Calculated properties

DFT-HSE06 predicts that As2 Ba1 S8 Ti1 [P-3, trigonal] has a formation energy per atom of -0.7 eV/atom.
mBEEF gives β-YAl3 [R-3m] a formation energy per atom of -0.5 eV/atom. As measured, YAl3 (P63/mmc) has a formation enthalpy of -186 kJ/mol (give or take 0.019, at 298 K, by high-temperature Calvet calorimetry).
DFT-HSE06 gives MgAg2SnSe4 [I-42m] a formation energy per atom of -0.6 eV/atom.
DFT-HSE06 predicts that tungsten diselenide [P4<sub>2</sub>/mnm, tetragonal] has a formation energy per atom of 0.0 eV/atom. In experiments on WSe2 (P63/mmc), the formation enthalpy is -185.3 kJ/mol (298 K).
DFT-HSE06 predicts that C3 Hf2 N1 V2 [Pmmm, orthorhombic] has a formation energy per atom of -0.8 eV/atom.
DFT-r2SCAN predicts that S2 Sn1 Zn1 [C2, monoclinic] has a formation energy per atom of -0.6 eV/atom.
DFT-PBEsol gives In1 N2 Sc1 [Pmmm, orthorhombic] a formation energy per atom of -0.9 eV/atom.
vdW-DF2 predicts that In2 N5 P1 Si2 Sr2 [P1, triclinic] (remark: doubtful: it includes the strain energy of another functional's geometry) has a formation energy per atom of -0.7 eV/atom.